When magnesium niobate in P2_1/c is calculated with r2SCAN+D3(BJ), the theoretical E_g is 3.45 eV. Experimentally, MgNb2O6 (Pbcn) has an optical gap of 4.2 eV (single crystal, 15 K, optical absorption edge).